First-principles data

Y₂H₃ in P4₂/mcm by isotropic Eliashberg theory in r2SCAN => isotropic Migdal–Eliashberg critical temperature 0.4 K
Li3NiCoO5 in C2/m by a learned potential, quasi-harmonic to first order, on a structure that the potential relaxed and DFT didn't => average linear thermal expansion coefficient at 300 K (machine-learning potential) 12.9 ppm/°C, mean linear thermal expansion coefficient from 300 to 1000 K predicted by a machine-learning potential 16.0 ppm/°C, MLIP-predicted mode-averaged Gruneisen parameter at T = 300 K 1.39, thermal pressure coefficient at 300 K from a machine-learning potential 5.12 MPa/K
Li₃Hg in Fm3̄m by r2SCAN meta-GGA => mean atomic volume 17.2 A^3/atom [experiment: volume 17.65 Å³/atom (diffraction)]
Cs2PdHgH6 in I4/mmm by r2SCAN meta-GGA => E_form -0.20 eV per atom
NaGeSbO₅ in C2/c by r2SCAN meta-GGA => E_form -1.82 eV per atom
CsIn₃Al₂Te₈ in C2/m by r2SCAN+rVV10 => energy relative to competing phases 22 meV atom⁻¹
ScBe2P2 in P-3m1 by r2SCAN meta-GGA => mass density 2.94 g/cm^3, energy relative to competing phases 42 meV atom⁻¹, cohesive energy 4.50 eV per atom, density of states at the Fermi level 0.30 per eV per atom
Bi₂CdS₄ in C2/m by HSE06 hybrid DFT => theoretical Eg 2.01 eV
CaAl₂H₂ in P3̄m1 by r2SCAN meta-GGA => magnetization M 0.00 μB/atom
Li₄Mg₂AlSi in P4̄m2 by phonons alone in PBEsol, at 300 K => electron mean free path λ (300 K) 17.6 nm
CuPN₂ in I4̄2d, temperature: 300, grain: 20 by r2SCAN meta-GGA => lattice contribution to the thermal conductivity at 300 K (directional average, single isotope per element, r2SCAN + BTE) 14.91 W m-1 K-1, average phonon linewidth-to-frequency ratio at 300 K from the Boltzmann transport equation with r2SCAN 2.4 %, wave-like tunneling fraction of the lattice thermal conductivity at 300 K from the Boltzmann transport equation with r2SCAN 2 %, 4ph scattering rate Γ_4ph normalised by the total rate for heat-carrying modes at 300 K (BTE with r2SCAN force constants) 19 %
Li₂CaGeO₄ in Pmn2₁ by r2SCAN meta-GGA => magnetization M 0.00 μB/atom
ZrTeS in P3̄m1 by r2SCAN+rVV10 => mass density 5.22 g/cm^3, energy relative to competing phases 35 meV atom⁻¹, cohesive energy 5.25 eV per atom, density of states at the Fermi level 0.26 per eV per atom
Li₂CaPb in Fm3̄m by r2SCAN with spin-orbit coupling => signed inversion gap at the r2SCAN level (positive if normal, negative if inverted) -0.41 eV
KRuHgAs in P4/nmm by r2SCAN meta-GGA => mean atomic volume 26.1 A^3/atom
KCu₃Te₂ in C2/m by r2SCAN meta-GGA => high-frequency dielectric constant 7.99, frequency of the softest optical mode at the Brillouin-zone center 18 cm-1, highest phonon frequency at Γ with the non-analytical term correction 214 cm-1